Calculated properties

## HfSSe [P3m1], +0.5% biaxial strain in the (0001) plane
PET-OMAD-S+D3(BJ) (machine-learned potential) results
cell volume per atom: 21.5 Å³/atom

## Ti2WMoAl12 [P4/mmm]
EAM (force field) results
remark: doubtful: it relaxed to a cell whose proportions differ from the given one's by over 8%
cell volume per atom: 16.9 Å³/atom

## IrPt7Si8 [Pm, #6], -3% isotropic strain within the (100) plane
DFT-PBE results
cell volume per atom: 14.8 Å³/atom

## AlAs4Ga4Sb [R3m, #160]
DFT-PBE results
cell volume per atom: 25.3 Å³/atom

## InScAs4N6 [P3m1]
MACE-MPA-0 (machine-learned potential) results
cell volume per atom: 15.7 Å³/atom

## GaAl5N6 [P3m1]
PET-MAD-S 1.6 (machine-learned potential) results
cell volume per atom: 10.6 Å³/atom

## η2-AlCu
PET-OMat-S (machine-learned potential) results
cell volume per atom: 14.0 Å³/atom
measured: volume 14.03 Å³/atom (diffraction)

## SrZrAs2 [R-3m]
DFT-PBE results
cell volume per atom: 25.4 Å³/atom

## chromium diantimonide [Pnn2, #34], -3.6% axial strain in the [010] direction
DFT-PBEsol results
cell volume per atom: 21.5 Å³/atom
measured: unstrained CrSb2 (Pnnm): volume 22.59 Å³/atom (diffraction)

## wurtzite gallium monoarsenide, -0.75% axial strain in the [11-20] direction
GFN1-xTB (tight binding) results
cell volume per atom: 24.0 Å³/atom
measured: unstrained GaAs (F-43m): volume 22.59 Å³/atom (diffraction)

## H3O9P3Sc2 [P6_3/m, #176]
r2SCAN+D3(BJ)-ATM results
cell volume per atom: 13.3 Å³/atom
measured: volume 13.52 Å³/atom (293 K, diffraction)

## Al4In2N5Sb [P3m1, #156], P = 3 GPa
rev-vdW-DF2 results
cell volume per atom: 14.1 Å³/atom

## GeBi4Te7 [P-3m1], -0.5% uniaxial strain along [0001]
GFN1-xTB (tight binding) results
cell volume per atom: 28.9 Å³/atom

## HgMg2S3 [P6_3mc, #186]
PBE+D3 results
cell volume per atom: 23.6 Å³/atom

## BaNa2Si4 [Ima2, #46]
PET-OMat-S (machine-learned potential) results
cell volume per atom: 26.8 Å³/atom
measured: volume 26.21 Å³/atom (296 K, diffraction)

## B2 AlIr [Pm-3m, #221], P = 2.5 GPa
DFT (r2SCAN) results
cell volume per atom: 13.3 Å³/atom